{"formula": "CaGeTe2", "sg": "P4/mmm", "xc": "GGA-PBEsol", "atomic volume [Å3/atom]": 28.6}
{"formula": "Fe3Ir2Ni5", "sg": "P3m1", "case": "uniaxial [0001] strain of -1.5%", "xc": "GGA-PBEsol", "lattice constant a [Å]": 2.584, "c-axis lattice parameter [Å]": 19.86, "ρ [g/cm³]": 12.22, "mean nearest-neighbor separation [Å]": 2.454, "minimum first-shell coordination distance d_min of Ni [Å]": 2.413, "maximum distance from Ni to its first-shell neighbors [Å]": 2.584}
{"formula": "Ge2S2SeTe", "sg": "Pm", "case": "(100) in-plane biaxial strain of +0.5%", "xc": "r2SCAN+D3(BJ)", "maximum distance from Ge to its first-shell neighbors [Å]": 2.880, "out-of-plane strain normal to (100) [%]": -0.309}
{"formula": "PdTe", "sg": "Fm-3m", "case": "(001) in-plane biaxial strain of +1%", "xc": "optB88-vdW", "atomic volume [Å3/atom]": 23.1, "observed": "unstrained PdTe (P63/mmc): volume 21.17 Å³/atom (diffraction)"}
{"formula": "Cd3HgS4", "sg": "Amm2", "xc": "HSE", "atomic volume [Å3/atom]": 25.7}
{"formula": "TiV3Mn4", "sg": "Pmmm", "xc": "MS-B86bl", "DOS within ~0.4 eV of E_F [states/eV per atom]": 0.486, "DOS spin polarization near E_F [%]": -23.58, "maximum atom-resolved spin moment [Bohr magnetons]": 0.386}
{"formula": "CdBi2S4", "sg": "R-3m", "xc": "r2SCAN+rVV10", "calculated bandgap [eV]": 1.19}
{"formula": "IrRu7", "sg": "Fm-3m", "case": "using the IrNi7 cell parameters", "xc": "r²SCAN", "DOS within ~0.2 eV of E_F [states/eV per atom]": 0.700}
{"formula": "GdY3Cu2O8", "sg": "Amm2", "case": "uniaxial [010] strain of +2%", "xc": "GGA-PBEsol", "atomic volume [Å3/atom]": 12.3}
{"formula": "NbW2S3Te3", "sg": "Cm", "case": "(100) in-plane biaxial strain of +1.2%", "xc": "r2SCAN+D3(BJ)", "atomic volume [Å3/atom]": 22.9}
{"formula": "Sc5Pt4Hg", "sg": "P4/mmm", "xc": "GGA-PBEsol", "DOS within ~0.2 eV of E_F [states/eV per atom]": 0.633}
{"formula": "BAl2P2As", "sg": "P3m1", "xc": "r2SCAN-L", "calculated bandgap [eV]": 1.13}
{"formula": "CrMoRu6", "sg": "P-6m2", "xc": "DFT-LDA", "DOS within ~0.2 eV of E_F [states/eV per atom]": 1.019}
{"formula": "Ag3ReF7", "sg": "Cm", "xc": "GGA-PBEsol", "atomic volume [Å3/atom]": 14.9}
{"formula": "Pt7Pb", "sg": "Fm-3m", "case": "(110) in-plane biaxial strain of -2%", "xc": "r²SCAN", "ρ [g/cm³]": 20.21, "mean nearest-neighbor separation [Å]": 2.786, "minimum first-shell coordination distance d_min of Pt [Å]": 2.786, "maximum distance from Pt to its first-shell neighbors [Å]": 2.943, "out-of-plane strain normal to (110) [%]": 3.534}
{"formula": "C9H6FNO3S", "sg": "P-1", "xc": "r2SCAN+D3(BJ)", "remark": "doubtful", "reciprocal of the direction-averaged inverse hole effective mass [m_e]": 3.688}